{"formula": "MoHfTa2P4", "sg": "Pmm2", "xc": "MACE-MPA-0 (machine-learned potential)", "Hill-averaged shear modulus GH [GPa]": 111.5, "polycrystalline Young's modulus (Hill) [GPa]": 277.2, "Poisson's ratio νH in the Hill approximation": 0.243, "aggregate compressional wave velocity VP [km/s]": 5.660, "polycrystalline transverse sound velocity [km/s]": 3.296, "Debye temperature derived from elastic moduli [K]": 437.7}
{"formula": "orpiment (As2S3)", "sg": "P21/c", "measured": "formation enthalpy -85.8 kJ/mol (α, orpiment, 298.15 K)", "xc": "MS-PBEl", "remark": "doubtful: it includes the strain energy of another functional's geometry", "ΔEf [eV atom⁻¹]": -0.1}
{"formula": "YC", "sg": "R-3m", "case": "with the lattice vectors of YB", "xc": "rev-vdW-DF2", "theoretical band gap [eV]": 0.0}
{"formula": "PbSnGa2Se2", "sg": "R3m", "xc": "LDA", "remark": "doubtful: the cells may differ in a second way, such as a distortion that only some of them made, so their differences needn't come from the stated change", "lowest zone-center optical phonon frequency (negative if imaginary) [1/cm]": 20.88}
{"formula": "ordered Mg0.5Cd0.25Zn0.25Te0.5Se0.5", "sg": "Pmm2", "xc": "r2SCAN", "ΔEf [eV atom⁻¹]": -0.9}
{"formula": "NaCl-type LiBr", "measured": "shear modulus 15.02 GPa (NaCl structure, polycrystal, 298 K, Voigt-Reuss-Hill average of single-crystal constants, from single-crystal elastic constants), Young's modulus 37.67 GPa (NaCl structure, polycrystal, 298 K, Voigt-Reuss-Hill average of single-crystal constants, from single-crystal elastic constants), C11 39.4 GPa (300 K), C12 18.8 GPa (rock salt, single crystal), C44 19.1 GPa (single crystal, 298 K), Poisson's ratio 0.259 (rock salt, 300 K, Hill average of single-crystal elastic constants, ultrasonic pulse)", "xc": "PET-OMAD-S (machine-learned potential)", "Hill-averaged shear modulus GH [GPa]": 19.05, "polycrystalline Young's modulus (Hill) [GPa]": 47.11, "elastic stiffness coefficient c11 [GPa]": 53.89, "elastic stiffness coefficient c12 [GPa]": 17.79, "elastic stiffness coefficient c44 [GPa]": 19.74, "Poisson's ratio νH in the Hill approximation": 0.237}
{"formula": "cuprite Cu2O", "xc": "PBEsol", "lowest zone-center optical phonon frequency (negative if imaginary) [1/cm]": 67.85}
{"formula": "GaAu2", "sg": "P63/mmc", "xc": "PET-OMat-S (machine-learned potential)", "Hill-averaged shear modulus GH [GPa]": 13.66, "polycrystalline Young's modulus (Hill) [GPa]": 38.81, "elastic stiffness coefficient c11 [GPa]": 78.31, "elastic stiffness coefficient c12 [GPa]": 74.13, "elastic stiffness coefficient c13 [GPa]": 95.49, "elastic stiffness coefficient c33 [GPa]": 159.6}
{"formula": "TiAg4Te4", "sg": "I-42m", "xc": "GAM", "remark": "doubtful", "static dielectric constant ε0": 13}
{"formula": "VAgBaRbSe4", "sg": "I-4", "xc": "r2SCAN", "volume per atom [Å³/atom]": 30}
{"formula": "CuPtBa", "sg": "P-6m2", "case": "with the lattice vectors of BaPtZn", "xc": "r2SCAN", "ρ(300 K) [μΩ·cm]": 13}
{"formula": "TiMoWC3", "sg": "P-6", "xc": "r2SCAN", "lowest zone-center optical phonon frequency (negative if imaginary) [1/cm]": 154.1}